Computed values

1. O6 Pb2 Sn1 Ti1 (#25), [100]–[001] shear strain: +4.5%: PBE calculated lowest direct band-gap energy E_dir 1.922 eV
2. Cs1 La1 Mn1 O4 (#129): r2SCAN highest spin moment of any atom 2.820 Bohr magnetons
3. BaAgTeF (P4/nmm): LDA (remark: without LO-TO splitting) highest optical phonon frequency at Γ 248 cm⁻¹
4. Ga4 Se3 Te1 (#156), biaxially strained by -3% in the (0001) plane, cell otherwise fixed: PBE+D3(BJ) (remark: without LO-TO splitting) highest optical phonon frequency at Γ 309 cm⁻¹
5. NiFe (R-3m), -0.8% biaxial strain in the (0001) plane: EAM (force field) elastic strain energy 1.704 meV per atom, average in-plane stress (tensile positive) -3.279 GPa
6. O5 Sb1 Ta1 (#107): PBE0@PBE calculated band-gap energy 4.55 eV
7. Hf1 N5 Nb2 Zr2 (#160), under uniaxial strain of +1% in the [0001] direction: r2SCAN mean density of states in a window of roughly ±0.2 eV centred on E_F 0.337 states/eV per atom, elastic strain energy 0.990 meV per atom, uniaxial stress (tension positive) 2.995 GPa
8. LaY2ScO6 (P3m1): HSEsol calculated lowest direct band-gap energy E_dir 5.278 eV
9. Li5 O5 Sb1 (#12), under uniaxial strain of +1.5% in the [001] direction: HSE06@PBE calculated band-gap energy 4.76 eV
10. Hf1 O4 Zr1 (#119), at the lattice parameters of ZrTiO4: r²SCAN+rVV10 elastic stiffness c11 514.7 GPa, elastic stiffness c12 176.0 GPa, elastic stiffness c13 222.7 GPa, elastic stiffness c33 266.8 GPa, elastic stiffness c44 -91.99 GPa
11. cubic strontium titanate (#221), +2.4% strain along the [111] axis, no transverse cell relaxation: GW (G0W0 from PBEsol) calculated lowest direct band-gap energy E_dir 3.583 eV; vs measured: unstrained SrTiO3 (cubic perovskite, Pm-3m): smallest direct gap = 3.77 eV (single crystal, 300 K, spectroscopic ellipsometry)
12. Cd1 Ge1 O5 Sr2 (#25): r2SCAN crystal density 5.279 g cm⁻³, average nearest-neighbor distance 2.074 angstrom, lattice constant a 4.011 angstrom, b-axis length 7.956 angstrom, lattice parameter c 4.340 angstrom, avg. NN distance at the Sr site (7 neighbors) 2.653 angstrom